When a neutral Sn vacancy in Pb2SnS2Se (P3m1) (under +1% of biaxial strain in the (0001) plane, 24-atom cell) is calculated with PBEsol, the calculated widest gap near the Fermi level is 0.290 eV and the calculated gap between filled and empty levels is 0.000 eV.

When the (100) surface of MnP-type IrSi (Pnma) (11.1 Å film) is calculated with PBEsol, the mean distance to the nearest neighbour is 2.388 Å, the distance between the film's outermost nuclei is 9.999 Å and the shortest distance between two atoms is 2.357 Å.

We ran optB88-vdW on the (10-10) surface of niggliite (PtSn) (14.3 Å thick film) (remark: doubtful: it includes the strain energy of another functional's geometry) and found that its surface energy is 1.2 J/m2.

We ran PBE on the (100) surface of C54 TiSi2 (Fddd) (6.0 Å film) and found that its density of states within about 0.2 eV of the Fermi level is 0.708 states/eV per atom.

When the (001) surface of Au2Pd (Cmcm) (10.3 Å thick film) is calculated with LDA, the calculated band gap is 0.0 eV.

We ran vdW-DF-cx on a 2D sheet of ordered W0.25Mo0.75Se0.25Te1.75 (Pm) (2L) and found that its work function is 4.5 eV.

We ran PBEsol on MgZn2O3 (I-4m2) (under -2.4% of biaxial strain in the (001) plane) and found that its lattice constant a is 3.160 Å and its lattice constant c is 14.00 Å.

We ran PET-OMAD-S (machine-learned potential) on C4Ta4TiV (C2/m) and found that its bulk modulus is 236 GPa.

We ran mBJ on ordered Mg0.2Zn0.8O (I-4m2) and found that its calculated widest gap near the Fermi level is 2.888 eV and its calculated gap between filled and empty levels is 2.888 eV. As measured, Mg0.2Zn0.8O (alloy, wurtzite, P63mc) has an optical gap of 3.75 eV (film, 300 K, nominal composition, Mg fraction 0.1725 by EDX, Tauc plot of absorption).

When the (100) surface of ordered Ta0.5Nb0.5As0.5P0.5 (Imm2) (10.2 Å thick film) is calculated with LDA, the density of states within about 0.2 eV of the Fermi level is 0.503 states/eV per atom.

We ran PBEsol on the neutral As self-interstitial in ordered Ga0.75Al0.25As (Amm2) (32-atom supercell, referenced to the pure elements) and found that its formation energy is 3.2 eV.

We ran HSE06@PBE on the (11-20) surface of Li2NbBiO6 (R-3) (10.5 Å film) and found that its electron affinity is 6.2 eV.

When a neutral vacancy on the Fe sublattice (next to 4 Fe and 4 Ni) in D03 Fe3Ni (32-atom host supercell) is calculated with rSCAN, the density of states within about 0.4 eV of the Fermi level is 0.631 states/eV per atom, the spin polarisation near the Fermi level is -58.12 %, the net spin moment of the cell is 70.43 μB and the largest spin moment on one atom is 2.955 μB.

When the (100) surface of ordered Ge0.5Si0.5O2 (Cmmm) (6.1 Å thick film) is calculated with HSE06@PBE, the electron affinity is 4.7 eV.

We ran PBE on a neutral vacancy on the Ta sublattice (site 2 of 2) in ordered Ta0.75Nb0.25SiC2 (I-4m2) (32-atom supercell, referenced to the pure elements) (remark: doubtful: it includes the strain energy of another functional's geometry) and found that its formation energy is 2.7 eV.

We ran PBEsol on As incorporated on the Si sublattice in C11b Si2W (1 out of 18) (remark: doubtful: it includes the strain energy of another functional's geometry) and found that its substitution energy is 1.3 eV.

We ran SevenNet-0 (machine-learned potential) on the (11-20) surface of BiLiO3 (R-3c) (5.4 Å thick film) and found that its surface energy is 0.9 J/m2.

When chalcopyrite AgGaSe2 is calculated with PBEsol, the volume is 24 Å³/atom. Experiment gives it a volume of 24.26 Å³/atom (diffraction).

When Al4CuPt (I422) is calculated with PBE (remark: doubtful: the k-mesh, or the interpolation on it, may be too coarse), the density of states within about 0.2 eV of the Fermi level is 0.399 states/eV per atom.

When a (111)-cut slab of Mo (thickness ~10 Å, Nb replacing the outermost Mo atoms) is calculated with r2SCAN, the work function is 3.6 eV.

We ran PBE on Bi incorporated on the Sn sublattice in PbSeSnTe (R3m) (1 out of 7) (remark: doubtful: the cells may differ in a second way, such as a distortion that only some of them made, so their differences needn't come from the stated change) and found that its substitution energy is 0.4 eV.

We ran PBEsol on a neutral vacancy on the Na sublattice in AuNa2 (I4/mcm) (24-atom host supercell) and found that its mean outward shift of the defect site's first shell of neighbours is -0.042 Å and its largest shift of a host atom is 0.445 Å.

We ran PET-OMat-S (machine-learned potential) on TiPtSi2 (Pmn21) and found that its volume is 15 Å³/atom.

When N substituting for Ge in Si4Ge3C (P-43m) (1 in 12) is calculated with PET-OMat-S (machine-learned potential), the substitution energy is 0.2 eV.